1. AlPd5 in Cmmm, No. 65: r²SCAN calculated band gap 0.00 eV
2. AlMgB4 in P6/mmm, No. 191: HSE12 calculated band gap 0.00 eV; vs expt.: AlMgB4 (phase not stated): band gap 0 eV (a metal, no gap)
3. Y5S6 in C2/m, No. 12, shear strain of +3.38% between the [010] and [001] directions: r²SCAN mean nearest-neighbour distance 2.723 Å, minimum first-shell distance around Y 2.711 Å, longest Y–neighbour distance in the first coordination sphere 2.795 Å
4. Rh2Ta in I41/amd, No. 141: OFR2 (remark: doubtful: it includes the strain energy of another functional's geometry) relative energy vs. the Pnma polymorph -19.12 meV/atom
5. AgCoW2 in Pmm2, No. 25, 8 GPa: r²SCAN V/N 14.1 Å³/atom
6. Sc4PtCo2Ga in R-3m: PET-OMat-S (machine-learned potential) bulk modulus B 105 GPa
7. In3CuSb3 in Fmm2, No. 42: PET-OMat-S (machine-learned potential) (remark: doubtful: it relaxed to a cell whose proportions differ from the given one's by over 8%; without LO-TO splitting) highest Γ-point phonon frequency 104 1/cm
8. ScPdLiAl in F-43m, on the lattice of ScNiLiAl: HSE elastic modulus C44 76.09 GPa, Poisson's ratio (Voigt–Reuss–Hill average) 0.313, longitudinal acoustic velocity (polycrystalline average) 6.419 km/s, speed of sound (shear waves, polycrystal) 3.349 km/s, θ_D^el 456.4 K
9. Zn2Os2LaC in P4/mmm, No. 123: GGA-PBEsol formation enthalpy -0.16 eV per atom
10. In5RuU in P4/mmm, No. 123: HSEsol (remark: not the ground state) calculated band gap 0.00 eV
11. GaCoU in P-62m, No. 189, (0001) plane strained biaxially by +2.4%, remaining dimensions unchanged: r²SCAN (remark: doubtful) calculated band gap 0.00 eV; vs expt.: unstrained GaCoU (ZrNiAl type, P-62m): band gap 0 eV (a metal, no gap)
12. Ni4PdCo2Pt in Pmmm, No. 47, uniaxially strained by +1% along [100], zero transverse strain: r²SCAN (remark: doubtful: the cells may be in different spin or electronic states, so their differences needn't come from the stated change) DOS within ~0.2 eV of E_F 1.004 states/eV per atom, spin polarization near the Fermi level -74.05 %, maximum spin magnetic moment on a single atom 2.095 μ_B
13. InAg2LiCl6 in R3, No. 146: HSE calculated band gap 3.64 eV
14. ZnTl2F4 in I4/mmm, No. 139: PET-MAD-S 1.6 (machine-learned potential) formation enthalpy -2.25 eV per atom
15. Pd3Sb2 in Ibam, No. 72: HSE V/N 18.9 Å³/atom
16. Na2O in Fd-3m: HSE lattice parameter a 9.925 Å, ρ 0.842 g/cc, mean nearest-neighbour distance 2.149 Å, minimum first-shell distance around O 2.149 Å, longest O–neighbour distance in the first coordination sphere 2.149 Å; vs expt.: Na2O (Fm-3m): density 2.395 g/cm³
17. Sc4Se in Cmce, No. 64: TM formation enthalpy -0.51 eV per atom
18. Al8Pt3Pd in Pm-3m, No. 221: r²SCAN (remark: doubtful) DOS within ~0.4 eV of E_F 0.323 states/eV per atom
19. C5FeO5 in C2/c, No. 15, 4 GPa: r2SCAN+D3(BJ) V/N 12.5 Å³/atom; vs expt.: C5FeO5 (C2/c) at ambient pressure: volume 16.01 Å³/atom (diffraction)
20. Ti3HfC2N2 in Pmmm, No. 47: GGA-PBEsol (remark: without LO-TO splitting) highest Γ-point phonon frequency 719 1/cm
21. HfAu5Zn4 in P4/mmm, -1% biaxial strain in the (001) plane: r²SCAN DOS within ~0.2 eV of E_F 0.359 states/eV per atom, mean in-plane stress (negative in compression) -1.103 GPa
22. Sb2O3 in P21/m, No. 11: r2SCAN+D3(BJ) calculated band gap 3.25 eV; vs expt.: Sb2O3 (senarmontite, Fd-3m): band gap 4.2 eV
23. Nb4Li4SO7 in Cm, No. 8, (001) in-plane biaxial strain of +2.25%: r²SCAN lattice parameter a 22.93 Å, unit-cell parameter b 3.027 Å, cell length c 5.080 Å, ρ 5.243 g/cc, mean nearest-neighbour distance 2.109 Å, minimum first-shell distance around Nb 2.098 Å
24. Nb3KRb2O9 in P3m1, No. 156, 3 GPa: HSE strong optical absorption onset E_onset at 10 μm⁻¹ 4.846 eV, optical reflectance for 589 nm light 13.16 %, 589 nm refractive index 2.138, absorption index k at 589 nm 0.000, 193 nm refractive index 2.446, absorption index k at 193 nm 1.234
25. SiGe3 in P3m1, No. 156, (0001) in-plane biaxial strain of +3%: Tersoff (force field) strain energy E_s 22.38 meV/atom, mean in-plane stress (negative in compression) 5.187 GPa
26. Sn2InNi4Sb in Pmm2, No. 25: PBEsol+DMFT largest persistent d-electron local moment in the paramagnet 0.053 μ_B, largest instantaneous d-shell moment m_inst 0.963 μ_B, m*/m_band 1.228
27. CoPtRu2Si5 in P3m1: HSE calculated band gap 0.00 eV
28. Ba2PBr in R-3m, No. 166: r²SCAN (remark: doubtful) m_h* (harmonic average over directions) 1.654 m_e
29. Ruddlesden-Popper SnSr2O4 in I4/mmm, No. 139, 6 GPa: rigid-ion Morse (force field) V/N 14.3 Å³/atom
30. CuK5Sb2 in R-3m, No. 166: r²SCAN V/N 35.8 Å³/atom
31. Ti4ZrSe10 in P-3m1, No. 164, 3 GPa: rVV10 V/N 21.6 Å³/atom
32. CsKGe2Bi2 in P3m1, No. 156: r²SCAN formation enthalpy -0.24 eV per atom